DFT results

orthorhombic Cd₄SeSTe₂ (space group Aem2); Stillinger-Weber (force field); modulus of rigidity (Hill average): 26.04 GPa; Hill-averaged Young's modulus: 66.33 GPa; Poisson's ratio (Voigt–Reuss–Hill average): 0.274; longitudinal acoustic velocity (polycrystalline average): 3.841 km/s; vt (polycrystal): 2.144 km/s; Debye temperature derived from elastic moduli: 229.0 K
trigonal lead niobium titanium oxide (Pb₃Nb₂TiO₉) (space group P3̄m1), fixed Ba₃Nb₂TiO₉ cell; MACE-MPA-0 (machine-learned potential); modulus of rigidity (Hill average): 49.75 GPa; Hill-averaged Young's modulus: 133.3 GPa; elastic modulus C11: 209.1 GPa; elastic modulus C12: 105.7 GPa; elastic modulus C13: 106.8 GPa; elastic modulus C33: 196.5 GPa
tetragonal cesium sodium bismuth selenide (CsNa₂BiSe₄) (space group I4̄2m); DFT-r2SCAN; modulus of rigidity (Hill average): 7.68 GPa; Hill-averaged Young's modulus: 20.15 GPa; elastic modulus C11: 36.85 GPa; elastic modulus C12: 17.73 GPa; elastic modulus C13: 10.68 GPa
cubic intermetallic ZrRuFeSn (space group P4̄3m); SevenNet-l3i5 (machine-learned potential); modulus of rigidity (Hill average): 32.05 GPa; Hill-averaged Young's modulus: 90.72 GPa; Γ-point frequency of the computational cell's topmost phonon branch: 201.6 1/cm; energy relative to the F4̄3m ordering: 81.05 meV/atom; Poisson's ratio (Voigt–Reuss–Hill average): 0.415; longitudinal acoustic velocity (polycrystalline average): 4.892 km/s
trigonal cobalt aluminum silicide (Co₂Al₂Si) (space group P3̄m1); MACE-MPA-0 (machine-learned potential); modulus of rigidity (Hill average): 95.44 GPa; Hill-averaged Young's modulus: 243.9 GPa; elastic modulus C11: 301.7 GPa; elastic modulus C12: 137.9 GPa; elastic modulus C13: 108.5 GPa; elastic modulus C33: 332.4 GPa
tetragonal MgGeTe₂ (space group P4/mmm); DFT-r2SCAN; modulus of rigidity (Hill average): 37.38 GPa; Hill-averaged Young's modulus: 91.16 GPa; elastic modulus C11: 103.0 GPa; elastic modulus C12: 42.31 GPa; elastic modulus C13: 15.76 GPa; elastic modulus C33: 133.3 GPa
orthorhombic intermetallic ZnGaSnBi₃ (space group Imm2); PET-OMAD-S (machine-learned potential); modulus of rigidity (Hill average): 13.78 GPa; Hill-averaged Young's modulus: 37.02 GPa; Poisson's ratio (Voigt–Reuss–Hill average): 0.343; longitudinal acoustic velocity (polycrystalline average): 2.808 km/s; vt (polycrystal): 1.372 km/s; Debye temperature derived from elastic moduli: 142.6 K
FeCo2Te4 (space group C2/m); PET-OMat-S (machine-learned potential); modulus of rigidity (Hill average): 43.95 GPa; Hill-averaged Young's modulus: 101.2 GPa; Poisson's ratio (Voigt–Reuss–Hill average): 0.151; longitudinal acoustic velocity (polycrystalline average): 3.606 km/s; vt (polycrystal): 2.313 km/s; Debye temperature derived from elastic moduli: 279.8 K
monoclinic lanthanum yttrium silicide (LaY₃Si₄) (space group Cm), 44% unlike-species pairs, Cm ordering; PET-OMAD-S (machine-learned potential); modulus of rigidity (Hill average): 52.28 GPa; Hill-averaged Young's modulus: 128.6 GPa; Γ-point frequency of the computational cell's topmost phonon branch: 370.9 1/cm; energy relative to the Amm2 ordering with 39% unlike pairs: -9.051 meV/atom; Poisson's ratio (Voigt–Reuss–Hill average): 0.230; longitudinal acoustic velocity (polycrystalline average): 5.525 km/s
InHgGaF6 (space group P312); PET-MAD-S 1.6 (machine-learned potential); modulus of rigidity (Hill average): 4.17 GPa; Hill-averaged Young's modulus: 12.05 GPa; elastic modulus C11: 70.59 GPa; elastic modulus C12: 64.68 GPa; elastic modulus C13: 26.44 GPa; elastic modulus C33: 26.21 GPa
tetragonal intermetallic FeAu (space group P4/mmm); EAM (force field); modulus of rigidity (Hill average): 46.35 GPa; Hill-averaged Young's modulus: 126.7 GPa; elastic modulus C11: 245.4 GPa; elastic modulus C12: 107.8 GPa; elastic modulus C13: 138.7 GPa; elastic modulus C33: 174.1 GPa
rhombohedral intermetallic MgGdPd₄In₂ (space group R3̄m); MACE-MPA-0 (machine-learned potential); modulus of rigidity (Hill average): 23.75 GPa; Hill-averaged Young's modulus: 65.86 GPa; elastic modulus C11: 149.2 GPa; elastic modulus C12: 75.43 GPa; elastic modulus C13: 71.12 GPa; elastic modulus C33: 137.4 GPa
tetragonal cadmium platinum palladium antimonide (CdPt₄PdSb) (space group P4/mmm); PET-MAD-S 1.6 (machine-learned potential); modulus of rigidity (Hill average): 54.02 GPa; Hill-averaged Young's modulus: 146.0 GPa; elastic modulus C11: 218.0 GPa; elastic modulus C12: 135.9 GPa; elastic modulus C13: 139.1 GPa; elastic modulus C33: 211.3 GPa
tetragonal copper thallium selenide (CuTlSe₂) (space group P4̄m2); DFT-PBEsol; modulus of rigidity (Hill average): 18.65 GPa; Hill-averaged Young's modulus: 50.39 GPa; elastic modulus C11: 86.39 GPa; elastic modulus C12: 34.44 GPa; elastic modulus C13: 48.86 GPa; elastic modulus C33: 69.81 GPa
Lu6Zn4CdSi (space group Cmmm), on the lattice of Sc6Zn4CdSi; PET-MAD-S 1.6 (machine-learned potential); modulus of rigidity (Hill average): 40.36 GPa; Hill-averaged Young's modulus: 106.6 GPa; Poisson's ratio (Voigt–Reuss–Hill average): 0.321; longitudinal acoustic velocity (polycrystalline average): 3.794 km/s; vt (polycrystal): 1.949 km/s; Debye temperature derived from elastic moduli: 243.9 K
tetragonal Ga₄P₃Bi (space group I4̄2m); PET-OMat-S (machine-learned potential); modulus of rigidity (Hill average): 40.03 GPa; Hill-averaged Young's modulus: 98.26 GPa; elastic modulus C11: 97.99 GPa; elastic modulus C12: 41.21 GPa; elastic modulus C13: 41.34 GPa; elastic modulus C33: 96.89 GPa
trigonal Hg₆SSeTe₄ (space group P3m1); Stillinger-Weber (force field); modulus of rigidity (Hill average): 15.93 GPa; Hill-averaged Young's modulus: 42.95 GPa; elastic modulus C11: 69.69 GPa; elastic modulus C12: 37.90 GPa; elastic modulus C13: 33.89 GPa; elastic modulus C33: 73.03 GPa
orthorhombic intermetallic Co₃Cu (space group Pmmn); EAM (force field); modulus of rigidity (Hill average): 65.18 GPa; Hill-averaged Young's modulus: 173.6 GPa; Poisson's ratio (Voigt–Reuss–Hill average): 0.332; longitudinal acoustic velocity (polycrystalline average): 5.410 km/s; vt (polycrystal): 2.714 km/s; Debye temperature derived from elastic moduli: 404.2 K
orthorhombic intermetallic YCu (space group Cmcm), fixed YAu cell; PET-OMat-S (machine-learned potential); modulus of rigidity (Hill average): 13.44 GPa; Hill-averaged Young's modulus: 36.34 GPa; Poisson's ratio (Voigt–Reuss–Hill average): 0.352; longitudinal acoustic velocity (polycrystalline average): 3.344 km/s; vt (polycrystal): 1.597 km/s; Debye temperature derived from elastic moduli: 185.3 K; vs lab value: unstrained YCu (Pm-3m): Poisson's ratio = 0.3 (from measured elastic constants); unstrained YCu (Pnma): Debye temperature = 260 K (calorimetric, calorimetry 2-80 K)
orthorhombic CaRbClBr₂ (space group Cmcm), fixed KCaClBr₂ cell; DFT-PBEsol; modulus of rigidity (Hill average): 12.07 GPa; Hill-averaged Young's modulus: 31.75 GPa; Poisson's ratio (Voigt–Reuss–Hill average): 0.315; longitudinal acoustic velocity (polycrystalline average): 3.526 km/s; vt (polycrystal): 1.833 km/s
tetragonal ordered AgBr₀.₅I₀.₅ (space group P4/mmm), fixed Na₂BrI cell; DFT (LDA); modulus of rigidity (Hill average): 5.00 GPa; Hill-averaged Young's modulus: 14.01 GPa; elastic modulus C11: 36.29 GPa; elastic modulus C12: 12.74 GPa; elastic modulus C13: 21.83 GPa
Fe2Pt3Pd7 (space group C2/m); EAM (force field); modulus of rigidity (Hill average): 66.24 GPa; Hill-averaged Young's modulus: 181.7 GPa; Poisson's ratio (Voigt–Reuss–Hill average): 0.371; longitudinal acoustic velocity (polycrystalline average): 4.783 km/s; vt (polycrystal): 2.163 km/s; Debye temperature derived from elastic moduli: 300.6 K
orthorhombic BiMg₂KCsSb (space group Aem2); PET-MAD-S 1.6 (machine-learned potential); modulus of rigidity (Hill average): 12.46 GPa; Hill-averaged Young's modulus: 30.30 GPa; Poisson's ratio (Voigt–Reuss–Hill average): 0.216; longitudinal acoustic velocity (polycrystalline average): 2.828 km/s; vt (polycrystal): 1.703 km/s; Debye temperature derived from elastic moduli: 170.6 K
trigonal GaIn₅As₃Sb₃ (space group P3m1); MACE-MPA-0 (machine-learned potential); modulus of rigidity (Hill average): 18.79 GPa; Hill-averaged Young's modulus: 49.47 GPa; elastic modulus C11: 75.43 GPa; elastic modulus C12: 31.86 GPa; elastic modulus C13: 26.67 GPa; elastic modulus C33: 82.46 GPa
triclinic potassium silver gold arsenide (K₃Ag₂AuAs₂) (space group P1); PET-OMat-S (machine-learned potential); modulus of rigidity (Hill average): 8.70 GPa; Hill-averaged Young's modulus: 23.03 GPa; Γ-point frequency of the computational cell's topmost phonon branch: 223.6 1/cm; energy relative to the C2/m ordering: 1.216 meV/atom; Poisson's ratio (Voigt–Reuss–Hill average): 0.324; longitudinal acoustic velocity (polycrystalline average): 2.618 km/s
Mo8Zn (space group I4/mmm); PET-OMat-S (machine-learned potential); modulus of rigidity (Hill average): 77.41 GPa; Hill-averaged Young's modulus: 207.5 GPa; elastic modulus C11: 307.9 GPa; elastic modulus C12: 174.7 GPa; elastic modulus C13: 151.8 GPa; elastic modulus C33: 375.7 GPa
hexagonal barium gold copper arsenide (Ba₂AuCuAs₂) (space group P6̄m2); PET-OMat-S (machine-learned potential); modulus of rigidity (Hill average): 28.62 GPa; Hill-averaged Young's modulus: 72.51 GPa; elastic modulus C11: 100.8 GPa; elastic modulus C12: 36.35 GPa; elastic modulus C13: 30.33 GPa; elastic modulus C33: 76.53 GPa
trigonal CrNb₃C₂N₂ (space group P3m1); PET-OMat-S (machine-learned potential); modulus of rigidity (Hill average): 99.70 GPa; Hill-averaged Young's modulus: 264.6 GPa; elastic modulus C11: 452.8 GPa; elastic modulus C12: 168.0 GPa; elastic modulus C13: 141.8 GPa; elastic modulus C33: 485.7 GPa
PtCuO2 (space group P2/m); DFT-PBEsol; modulus of rigidity (Hill average): 39.25 GPa; Hill-averaged Young's modulus: 109.1 GPa; Poisson's ratio (Voigt–Reuss–Hill average): 0.390; longitudinal acoustic velocity (polycrystalline average): 4.618 km/s; vt (polycrystal): 1.959 km/s; Debye temperature derived from elastic moduli: 289.6 K
tetragonal NbSrPSe₂ (space group P4/mmm); SevenNet-l3i5 (machine-learned potential); modulus of rigidity (Hill average): 17.16 GPa; Hill-averaged Young's modulus: 47.61 GPa; elastic modulus C11: 113.2 GPa; elastic modulus C12: 43.45 GPa; elastic modulus C13: 36.88 GPa; elastic modulus C33: 183.4 GPa
tetragonal Ga₂PdIr₂MnTi₂ (space group P4̄m2); PET-OMat-S (machine-learned potential); modulus of rigidity (Hill average): 71.77 GPa; Hill-averaged Young's modulus: 191.4 GPa; elastic modulus C11: 297.7 GPa; elastic modulus C12: 102.6 GPa; elastic modulus C13: 170.7 GPa; elastic modulus C33: 241.9 GPa
trigonal tantalum molybdenum oxide (Ta₂MoO₆) (space group P3̄1m); MACE-MPA-0 (machine-learned potential); modulus of rigidity (Hill average): 55.47 GPa; Hill-averaged Young's modulus: 150.2 GPa; elastic modulus C11: 275.2 GPa; elastic modulus C12: 146.5 GPa; elastic modulus C13: 147.4 GPa; elastic modulus C33: 171.1 GPa